First-principles data

Compound  Space group  System  Method  Remark  Result  measured
tungsten tetraboride  Immm  -  GGA-PBEsol  -  bulk modulus B 302 GPa  WB4 (hexagonal hP10, P63/mmc): bulk modulus 262.5 GPa (single crystal, 295 K, single-crystal X-ray diffraction under pressure to 54 GPa)
ordered Hf0.25Zr0.75Se2  P-43m  at 1 GPa  HSE06@PBE  -  calculated minimum direct band gap 1.515 eV  -
Pb2SSe  -  sheet  HSE  doubtful  ionisation energy 4.51 eV  -
Co2PtNiSi4  Pm  at 3 GPa  GGA-PBEsol  -  N(E) within ~0.2 eV of E_F 0.293 states/eV per atom  -
Mo3Mn2Al6  P-1  -  GGA-PBE  -  largest local magnetic moment (spin contribution) 3.000 μ_B  -
SnZn3Hf4O12  Im-3  +2.4% strain applied along the [110] axis  GGA-PBEsol  -  volumetric mass density 8.545 g cm⁻³; avg. NN distance r_NN 2.079 angstrom; shortest bond length from O to its first coordination sphere 1.993 angstrom; longest O–neighbour distance in the first coordination sphere 2.093 angstrom; average strain perpendicular to the loading direction -0.764 %  -
ZnTe  P63mc  +1.5% uniaxial strain along [11-20], other dimensions held  HSE06@PBE  -  calculated minimum direct band gap 2.150 eV  unstrained ZnTe (F-43m): band gap 2.39 eV (2 K)
Au5Cu  R32  -  GGA-PBE  -  V/N 17.1 Å³ per atom  -
ordered SnSe0.2Te0.8  C2/m  -  PET-OMat-S (machine-learned potential)  -  V/N 31.8 Å³ per atom  -
HfZr2TiSi4  Pm  -  GGA-PBE  -  heat of formation -0.85 eV atom⁻¹  -
gallium(III) arsenide  -  -  GFN1-xTB (tight binding)  without LO-TO splitting  highest phonon wavenumber at q = 0 (without LO–TO splitting) 213 cm⁻¹  highest zone-centre phonon 269 cm⁻¹ (far-infrared ellipsometry)
WMo2VSe8  P-6m2  +1% biaxial strain in the (0001) plane  r²SCAN+rVV10  -  calculated VBM–CBM gap 0.00 eV  -
In2Sb4Te9  -  2D slab  HSEsol  -  conduction band minimum below the vacuum level 4.77 eV  -
PdAu  Fd-3m  -  GGA-PBE  doubtful: it includes the strain energy of another functional's geometry  energy difference ΔE with respect to the R-3m ordered configuration -1.497 meV atom⁻¹  -
Cs3ZnCl5  I4/mcm  -  GGA-PBEsol  -  heat of formation -1.81 eV atom⁻¹  -
low cristobalite (silicon dioxide)  -  -  GGA-PBE  -  Hill-averaged shear modulus G_H 41.14 GPa; Hill Young's modulus E_H 66.23 GPa; C11 58.33 GPa; C12 2.74 GPa; C13 -5.75 GPa; C33 46.19 GPa  shear modulus 39.1 GPa (α-cristobalite, 298 K, isotropic average), Young's modulus 65 GPa (low cristobalite, 296 K), C11 59.4 GPa (single crystal, Brillouin scattering), C12 3.8 GPa (Brillouin scattering), C13 -4.4 GPa (Brillouin scattering), C33 42.4 GPa (Brillouin scattering)
Zr2CoRuNi2Si4  C222  -  PET-OMat-S (machine-learned potential)  -  bulk modulus B 172 GPa  -
RuRh  P2/m  in the RuCo lattice  AM05  -  N(E) within ~0.2 eV of E_F 0.850 states/eV per atom  -
titanium orthosilicate  Cmmm  -  GGA-PBE  -  effective mass of electrons 0.84 m0  -
rock-salt barium sulphide  Fm-3m  -  GW (G₀W₀@PBE)  -  calculated minimum direct band gap 3.662 eV  smallest direct gap 3.94 eV (NaCl type, single crystal, 2 K, direct gap at X point)
ordered GaP0.25As0.75  Pm  -  GW (G₀W₀@PBE)  -  calculated VBM–CBM gap 1.46 eV  GaP0.25As0.75 (alloy, F-43m): band gap 1.72 eV (film, photoluminescence)
Ga2CO  R-3m  -  GGA-PBEsol  -  V/N 10.2 Å³ per atom  -
LaPb2TaO6  C2/m  +1.2% equibiaxial strain in (001)  GGA-PBE  -  calculated minimum direct band gap 1.936 eV  -
TaTiRu2Rh2Co2  Pmmm  -  GGA-PBE  -  calculated VBM–CBM gap 0.00 eV  -
AgYO2  R-3m  -  GGA-PBE  -  heat of formation -2.15 eV atom⁻¹  -
ZrAg  R-3m  -  GGA-PBEsol  -  heat of formation 0.06 eV atom⁻¹  -
RuCoSi4  P4/mmm  -  PET-OMat-S (machine-learned potential)  -  bulk modulus B 156 GPa  -
hafnium orthosilicate  Cmmm  -  GGA-PBEsol  -  V/N 10.2 Å³ per atom  HfSiO4 (I41/amd): volume 10.73 Å³/atom (diffraction)
Co3Cu3In2Bi2  Pmm2  -  r²SCAN  -  magnetic moment per atom 0.29 Bohr magnetons per atom  -
HfZr2TiN4  Pmm2  -2% equibiaxial strain in (001)  r²SCAN  -  longest N–neighbour distance in the first coordination sphere 2.311 angstrom; perpendicular strain ε_⊥ along the (001) normal 1.108 %  -
LaYAl2O6  P4/mmm  strained +2.25% in shear between [110] and [001]  GGA-PBE  -  energy relative to the unstrained structure 2.447 meV atom⁻¹; shear stress τ 3.256 GPa  -
copper aluminum telluride  P3m1  -  rSCAN  doubtful: it includes the strain energy of another functional's geometry  heat of formation -0.34 eV atom⁻¹  -